## Cu3Al4 (C2/m)
r²SCAN results
remark: doubtful: it includes the strain energy of another functional's geometry
formation energy: -0.1 eV atom⁻¹

## zirconium tin sulfide ZrSnS4, 2D sheet, uniaxial strain of +2% in the sheet plane, transverse to the shortest primitive vector, no Poisson relaxation
GGA-PBE results
⟨dNN⟩: 2.571 Å
thickness d from the bottommost to the topmost atom: 2.896 Å
shortest S nearest-neighbour distance: 2.568 Å
distance from sulfur to the furthest atom in its first coordination sphere: 2.672 Å

## K2CuSbCl6 (Fm-3m)
r²SCAN results
atomic volume: 27 Å^3/atom

## hexagonal ZrP (P63/mmc)
RPBE results
atomic volume: 19 Å^3/atom
observed: ZrP (Fm-3m): volume 18.30 Å³/atom (diffraction)

## zirconium rhenium oxide ZrRe2O8 (P-3m1)
r²SCAN results
average DOS within approximately ±0.4 eV of the Fermi level: 0.424 states/eV per atom

## YScH6O6 (P-6)
MACE-MPA-0 (machine-learned potential) results
atomic volume: 8 Å^3/atom

## ordered AlSe0.5S0.5 (P63mc)
PET-MAD-S 1.6+D3(BJ) (machine-learned potential) results
C44: 7.81 GPa
Poisson's ratio from the Hill-averaged bulk and shear moduli: 0.261

## CsPbBr2Cl (P4/mmm)
DFT-LDA results
remark: without LO-TO splitting
ω_max(Γ): 153 1/cm

## tin scandium telluride SnSc2Te4 (R-3m)
rev-vdW-DF2 results
density ρ: 5.578 g/cm3
⟨dNN⟩: 2.954 Å
unit-cell parameter a: 4.214 Å
lattice parameter c: 41.74 Å
⟨dNN⟩ (Sc site, 6-fold coordination): 2.957 Å

## molybdenum titanium chromium nitride MoTiCr2N4 (P2/m)
WC results
remark: doubtful: it includes the strain energy of another functional's geometry
formation energy: -1.0 eV atom⁻¹

## CsBa2AsBr2 (P-6m2), ε_biax = +0.75% in the (0001) plane
GGA-PBE results
remark: without LO-TO splitting
ω_max(Γ): 149 1/cm

## ThHf2O6 (P-31m)
GGA-PBEsol results
remark: doubtful
harmonic mean of the directional hole effective masses: 1.863 m₀

## PtPdNi2 intermetallic (R3m), at the lattice parameters of FePdNi2
DFT-LDA results
average DOS within approximately ±0.2 eV of the Fermi level: 1.523 states/eV per atom
average band velocity magnitude at EF: 2.907 10⁵ m/s
spin polarisation near the Fermi level: -53.28 %
maximum local spin moment: 0.692 μ_B

## yttrium indium aluminum nitride YInAlN3 (P3m1), ε_biax = -2% in the (0001) plane
r²SCAN results
calculated smallest valence-to-conduction band gap at the same k-point: 2.178 eV

## Ti2SiGe (C2/m), +2.4% biaxial strain in the (001) plane, other dimensions held
PET-MAD-S 1.6 (machine-learned potential) results
energy relative to the unstrained structure: 14.15 meV per atom
mean in-plane stress (negative in compression): 5.897 GPa

## Co2GaAl (P4/mmm), +1.6% biaxial strain in the (100) plane, other dimensions held
PET-MAD-S 1.6 (machine-learned potential) results
energy relative to the unstrained structure: 7.019 meV per atom
mean in-plane stress (negative in compression): 6.018 GPa